Simulation summary

When tetragonal N₄UW [#123] is calculated with LDA+SOC, the density of states within about 0.2 eV of the Fermi energy is 0.437 states/eV per atom. We ran DFT-PBEsol on rhombohedral Al₂B₂GaP₅ [#160] and found that its electron band mass is 0.40 mₑ. We ran SevenNet-l3i5 (machine-learned potential) on rhombohedral O₁₂Sc₆Ta [#148] and found that its formation energy from the elements is -3.30 eV atom⁻¹. We ran rev-vdW-DF2 on rhombohedral Br₂H₆SSe [#160] ((0001) biaxial strain, ε = -0.5%) and found that its V/N is 15.7 Å³/atom. When tetragonal Pb₄Ti₅ [#139] is calculated with MACE-MPA-0 (machine-learned potential), the V/N is 20.3 Å³/atom. We ran DFT-PBEsol on orthorhombic Ca₂InLaS₄ [#74] (Imma ordering, 62% unlike pairs) and found that its formation energy from the elements is -1.73 eV atom⁻¹. We ran DFT (LDA) on hexagonal MoS₂Te₂Ti [#187] (remark: doubtful: it includes the strain energy of another functional's geometry) and found that its formation energy from the elements is -0.80 eV atom⁻¹. We ran SOGGA11 on tetragonal Ba₄O₁₀Si₃ [#139] (remark: doubtful) and found that its directional harmonic mean hole mass ⟨1/mh*⟩⁻¹ is 1.554 mₑ. When hexagonal OV [#189] is calculated with r2SCAN+SOC (remark: doubtful: the run may have ended in a false, metastable or unconverged electronic or spin state), the density of states within about 0.2 eV of the Fermi energy is 0.759 states/eV per atom and the max. atomic spin moment ms is 1.220 Bohr magnetons. We ran BEEF-vdW on YGe2 [Cmcm] and found that its V/N is 21.7 Å³/atom. When tetragonal AlPt₂Ti [#123] ((001) biaxial strain, ε = -3%) is calculated with DFT-HSE06, the density of states within about 0.2 eV of the Fermi energy is 0.300 states/eV per atom, the mean carrier speed at the Fermi energy is 6.967 10⁵ m/s and the mean in-plane stress σ∥ (positive = tensile) is -10.78 GPa. We ran DFT-HSE06 on rhombohedral Al₂Cd₃S₅Se [#146] (at the lattice parameters of Zn₃Al₂S₅Se) and found that its theoretical direct band gap is 3.140 eV. We ran DFT-PBEsol on Ti4CuNi [P4/mmm] and found that its density of states within about 0.2 eV of the Fermi energy is 0.626 states/eV per atom, its Voigt–Reuss–Hill shear modulus is 61.47 GPa, its Hill Young's modulus EH is 161.5 GPa, its C11 is 233.1 GPa, its C12 is 82.46 GPa and its C13 is 124.8 GPa. Measurements on PSc (Fm-3m) find a volume of 18.74 Å³/atom (diffraction). We ran SOGGA on hexagonal PSc [#187] and found that its V/N is 18.8 Å³/atom. When orthorhombic Ag₃Cu₄Pt [#25] ((010) biaxial strain, ε = +1.5%) is calculated with DFT-r2SCAN, the unit-cell parameter a is 3.907 Å, the unit cell dimension b is 3.891 Å, the lattice parameter c is 7.535 Å, the density ρ is 11.21 g/cm^3, the average nearest-neighbor distance is 2.658 Å and the minimum first-shell distance around Pt is 2.637 Å. We ran DFT-PBEsol on tetragonal C₄Cr₄Sc [#87] (+0.5% uniaxial strain parallel to [110]) and found that its density of states within about 0.2 eV of the Fermi energy is 0.756 states/eV per atom, its strain energy per atom is 0.089 meV/atom and its σ_uniaxial (tensile > 0) is 0.848 GPa.